Formula, Space group, Case, expt., Method, Remark, Result
B2 AuLu, Pm-3m, -, -, LDA (VWN), -, density of states within about 0.2 eV of the Fermi level 0.489 states/eV per atom; mean Fermi velocity 7.069 10⁵ m/s
Al6GaN7, R3m, -, -, r2SCAN, -, formation energy -1.52 eV per atom
Bi2FeMnO6, R3, -, -, MS2, "doubtful: the run may have ended in a false, metastable or unconverged electronic or spin state", net magnetic moment 0.30 μB per atom
PtF4, Fdd2, "(110) surface, 6.8 Å film", -, PBE, -, electron affinity 8.25 eV
ordered In0.8Al0.2P0.4As0.6, I-4m2, -, -, PBE+D3, -, calculated band gap 0.46 eV
anatase-type O2Zr, I41/amd, -, O2Zr (P21/c): volume 11.72 Å³/atom (diffraction), PBE, -, volume 14.7 Å³ per atom
NiPdSi(110) surface, F-43m, 3.9 Å film, -, PBE, -, calculated band gap 0.00 eV
InP, -, "(110) film, about 8 Å thick, with As for the outermost P", -, HSE06@PBE, -, calculated band gap 1.64 eV
ordered AlSb0.2P0.2As0.6, Cm, -, -, PBEsol, doubtful, mean electron effective mass 0.33 electron masses
MgMoO6Pb2, I4/m, -, -, PBE, -, volume 13.2 Å³ per atom
ordered Sn0.25Si0.75(11-20) surface, P3m1, "4.1 Å film, hydrogen-capped", -, HSE03, -, calculated smallest direct gap 3.600 eV
Zn5SeTe4, R3m, -, -, HSE06, -, calculated band gap 1.66 eV